First-principles data

When HgCd2BeTe4 [Pm, No. 6] is calculated with AM05 (remark: doubtful: it includes the strain energy of another functional's geometry), the formation energy is -0.2 eV per atom.
We ran hybrid DFT (HSE06) on ordered CdS0.5Te0.5 [P3m1, No. 156] (-0.75% biaxial strain in the (0001) plane) and found that its theoretical band gap is 0.6 eV.
We ran LDA+U on cadmium metastannate [C2/m, No. 12] (on the lattice of ZnSnO3) and found that its theoretical smallest direct gap is 1.360 eV. Experimentally, unstrained CdSnO3 (Pnma) has a band gap of 3.0 eV (powder).
When W3MoO12 [I4mm] is calculated with PET-OMat-S (machine-learned potential), the volume is 14 Å³ per atom.
When cubic BTO [Pm-3m, No. 221] is calculated with DFT (PBEsol), the transverse speed of sound in a polycrystal is 4.342 km/s and the elastic Debye temperature is 617.0 K. Experiment gives BaTiO3 (P4mm) a transverse speed of sound of 3.03 km/s (density 5.5 g/cm3).
When Mg2CrNO6 [Cmcm] is calculated with PBE+U, the magnetic moment is 0.0 μB per atom.
When Cd6SSe3Te2 [C2/m, No. 12] is calculated with PET-MAD-S 1.6 (machine-learned potential) (remark: without LO-TO splitting), the highest zone-center phonon is 220 cm⁻¹.
When gallium phosphate [C222_1, No. 20] is calculated with DFT (PBE), the density is 3.033 g/cm³, the mean distance to the nearest neighbour is 1.595 Å, the lattice constant a is 7.128 Å, the lattice constant b is 7.157 Å, the lattice constant c is 7.069 Å and the shortest distance from Ga to another atom is 1.840 Å. As measured, it has a density of 3.26 g/cm³ (orthorhombic (pseudotetragonal), metastable modification, X-ray density) and a = 6.967, b = 6.967, c = 6.866 Å (diffraction, on the paper's own axes).
We ran LAK on NbAl [P-6m2] and found that its formation energy is -0.3 eV per atom.
We ran PET-MAD-S 1.6 (machine-learned potential) on BaSrTi2O6 [Amm2] and found that its volume is 12 Å³ per atom.
When Bi2Te3 [R-3m] is calculated with PET-MAD-S 1.6+D3(BJ) (machine-learned potential), the shear modulus (Hill average) is 15.73 GPa, the Young's modulus (Hill average) is 39.79 GPa, the elastic constant C11 is 56.44 GPa, the elastic constant C12 is 16.78 GPa, the elastic constant C13 is 19.09 GPa and the elastic constant C33 is 36.05 GPa. In experiments on Bi2Te3 (R-3m), the shear modulus is 18 GPa (polycrystal, 300 K, resonant ultrasound), the Young's modulus is 32 GPa, the C11 is 68.47 GPa (single crystal, 300 K), the C12 is 21.77 GPa (single crystal, 300 K), the C13 is 27.04 GPa (single crystal, 300 K) and the C33 is 47.68 GPa (single crystal, 300 K, sound velocity).
We ran DFT (PBE) on MgCo3Ni3Sn6 [Cmm2] (-1.6% biaxial strain in the (001) plane) and found that its magnetic moment is 0.1 μB per atom.